Computed values

Ba2PbZrO6 [Fm-3m]
functional: r²SCAN
computed E_gap: 2.79 eV

Mn3Ni12Ga [P4/mmm]
functional: r²SCAN
computed E_gap: 0.00 eV

K2HgSnO4 [C2]
functional: HSE06
computed E_gap: 2.72 eV

BaMoO₃ [C222₁, #20]
functional: HSE06
computed E_gap: 1.30 eV

Rb2VS3 [C2/m]
functional: HSE06
computed E_gap: 2.02 eV

YFe₂Co₂B [Cmm2, #35]
functional: HSE06
computed E_gap: 0.00 eV

Th2RuCl2 [R-3m]
functional: HSE06
computed E_gap: 0.00 eV

KCoBr₂F [P2₁/m, #11]
functional: r²SCAN+U+rVV10
computed E_gap: 3.07 eV

MgMnGaO₄ [P4₁22, #91]
functional: r²SCAN+U
computed E_gap: 1.47 eV

C₇H₄ONBr [P2₁, #4]
functional: r²SCAN+rVV10
computed E_gap: 2.78 eV

CaPO₃F·2H₂O [P1̄, #2]
functional: GW (G0W0@r²SCAN)
computed E_gap: 9.06 eV

C₁₀H₁₆CuIN₄S₂ [C2/c, #15]
functional: HSE06
computed E_gap: 4.09 eV

TaMoO₄ [I4₁md, #109]
functional: HSE06
computed E_gap: 0.44 eV

Ca₂Ni₁₂Ge₇ [P6̄, #174]
functional: HSE06
computed E_gap: 0.00 eV

KNbO(P₂O₇) [P2₁/c, #14]
functional: HSE06
computed E_gap: 5.19 eV

FrNaAg₂Po₂ [P3̄m1, #164]
functional: HSE06
computed E_gap: 0.47 eV

RbYP₄O₁₂ [P2₁/c, #14]
functional: HSE06
computed E_gap: 7.58 eV

Zr₂TiPd₄As₄ [Pm, #6]
functional: HSE06
computed E_gap: 0.00 eV

LiNdP₄N₈ [Pnma, #62]
functional: HSE06
remark: 4f levels left out
computed E_gap: 4.81 eV

Rb₂BaPt₂(CN)₈ [P4/mmm, #123]
functional: r²SCAN
computed E_gap: 2.01 eV

K₂Cr₂HAsO₁₀ [P3₂21, #154]
functional: HSE06
computed E_gap: 4.39 eV

GeSi [C2/m, #12]
functional: r²SCAN
computed E_gap: 1.02 eV
experimental value: Si0.5Ge0.5 (alloy, amorphous): optical gap 1.45 eV (film, hydrogenated a-Si,Ge:H, about 50 at.% Ge, glow discharge, Tauc plot)

Cs₂SrCeO₄ [P2/m, #10]
functional: HSE06
computed E_gap: 3.93 eV

terbium chromite (TbCrO₃) [Pnma, #62]
functional: HSE06
remark: 4f levels left out
computed E_gap: 4.41 eV
experimental value: optical gap 3.27 eV (from a Tauc plot for a direct gap, at an unstated temperature, by diffuse reflectance, on a powder)